DFT results

According to B1WC, In2Al4PSb5 (P3m1) has a calculated E_g (direct) of 0.445 eV and a median of the optical transition energies of 4.211 eV. According to MACE-MPA-0+D3(BJ) (machine-learned potential), ordered CsRbTe0.5Se0.5 (P21/m) has an arithmetic mean of the Voigt and Reuss shear moduli of 6.74 GPa, a Hill-averaged Young's modulus of 17.81 GPa, a maximum phonon frequency at Γ (simulation cell) of 99.40 cm^-1, an energy relative to the Imma ordering of 0.625 meV/atom, an isotropic Poisson ratio (VRH) of 0.322 and a polycrystalline longitudinal elastic wave velocity v_l of 2.663 km s⁻¹. At the DFT-PBEsol level, Ru4NiCu5 (P3m1) shows a DOS within ~0.2 eV of E_F of 0.961 states/eV per atom. According to DFT (r2SCAN), SrMgCr2O8 (I-4m2) has a m_e* of 1.53 m0. At the DFT (r2SCAN) level, Ti2GaN (P63/mmc) (+1.5% uniaxial strain along [0001]) shows an avg. transverse strain ε_T of -0.366 %. At the GFN1-xTB (tight binding) level, h-BN (P63/mmc) shows a V/N of 9.2 Å³/atom. When it is measured, the volume is 9.04 Å³/atom (diffraction). According to DFT-PBEsol, PtNiCuAl (Pmmm) has a V/N of 12.5 Å³/atom. According to DFT (r2SCAN), AgZnInTe3 (Cm) has a m_e* of 0.08 m0. According to r2SCAN+D3(BJ), C16H11ITe (P1) has a m_e* of 1.61 m0. At the DFT (r2SCAN) level, Ga2AlB2N5 (Imm2) (applied [010]–[001] shear of +3.6%) shows a median of the optical transition energies of 9.735 eV, an elastic strain energy of 8.124 meV/atom and a stress in shear of 8.201 GPa. At the DFT (r2SCAN) level, Mg7S5Se2 (R-3m) (biaxially strained by -0.8% in the (0001) plane) shows a directionally averaged hole effective mass (harmonic mean) of 0.549 m0, an elastic strain energy of 1.335 meV/atom and an average in-plane normal stress (+ tensile, − compressive) of -1.416 GPa. At the hybrid DFT (HSE06) level, CoRu2Ni2 (I4mm) (remark: doubtful: it includes the strain energy of another functional's geometry) shows a formation energy per atom of 0.15 eV/atom.